DFT results

LDA+SOC run on WMoSi4, (100)-oriented film, ~8 Å thick ({001} of the parent tetragonal lattice), outermost Si replaced by As finished: WF = 4.97 eV
DFT (LDA) run on IrNiSi2 (Pmc21), (010) surface, 17.9 Å film finished: WF = 4.69 eV
DFT-PBEsol run on TiGaSb(100) surface (Fdd2, No. 43), 6.6-Å-thick slab finished: WF = 4.16 eV
DFT-PBEsol run on TiWO4(100) surface (I-4m2, No. 119), 7.8-Å-thick slab finished: WF = 3.88 eV
DFT-PBEsol run on Pt3Pd2(10-11) surface (R-3m, No. 166), 7.1-Å-thick slab finished: WF = 5.43 eV
PW91 run on B33 ZrNi(001) surface, 6.1-Å-thick slab finished: WF = 3.33 eV
r2SCAN+rVV10 run on TaSe2 (P63/mmc), sheet, 3 layers finished: WF = 5.58 eV [measured: TaSe2 (P63/mmc): work function 5.5 eV (film, 4 layers, in-situ ultraviolet photoemission)]
DFT-PBE run on L12 Fe3Pt(111) surface, 6.5-Å-thick slab finished: WF = 4.82 eV
DFT-PBE run on Ru2P(010) surface (Pnma, No. 62), 5.8-Å-thick slab finished: WF = 4.86 eV
DFT-PBEsol run on ScTaRu2 (Fm-3m), (110) surface, 6.7 Å film finished: WF = 4.39 eV
DFT-PBE run on HfTi3(100) surface (Imm2, No. 44), 9.0-Å-thick slab finished: WF = 2.67 eV
DFT-PBEsol run on Ti2Cu(001) surface (I4/mmm, No. 139), 5.3-Å-thick slab finished: WF = 4.10 eV
DFT-PBEsol run on Ta2MoCo (Fm-3m), (110) surface, 4.4 Å film finished: WF = 4.46 eV
DFT-PBE run on FeCoB (Pbcm), (010) surface, 10.1 Å film finished: WF = 3.87 eV
DFT-PBE run on AuAg3(001) surface (C2/m, No. 12), 14.7-Å-thick slab finished: WF = 4.70 eV
DFT (r2SCAN) run on Hf2Al3(100) surface (Fdd2, No. 43), 9.5-Å-thick slab finished: WF = 3.98 eV
DFT-PBE run on TaNb2C3(10-10) surface (P-3m1, No. 164), 5.5-Å-thick slab finished: WF = 4.02 eV
DFT (r2SCAN) run on HfTa2NbO8(010) surface (Imm2, No. 44), 10.5-Å-thick slab finished: WF = 3.28 eV
DFT (LDA) run on PdAu(110) surface (Pm-3m, No. 221), 11.4-Å-thick slab finished: WF = 5.55 eV
DFT-PBE run on Ti2HfCN2(010) surface (Imm2, No. 44), 6.5-Å-thick slab finished: WF = 2.82 eV
DFT-PBEsol run on IrO2(100) surface (P42/mnm, No. 136), 11.2-Å-thick slab finished: WF = 6.15 eV
DFT (r2SCAN) run on LaAuAl3(100) surface (I4mm, No. 107), 8.8-Å-thick slab finished: WF = 4.08 eV
PBEsol+D3 run on GeS, Al substituting for Ge in a sheet, 1 in 16 finished: WF = 3.83 eV
DFT-PBE run on Ru2Al3, (001)-oriented film, approx. thickness 7 Å, Ni instead of the outermost Al finished: WF = 4.88 eV